Calculated properties

We ran LDA on sodium indium selenide (NaInSe<sub>2</sub>) (space group P-6m2) and found that its volume is 24.4 Å³ per atom. Experimentally, NaInSe2 (R-3m) has a volume of 23.79 Å³/atom (diffraction).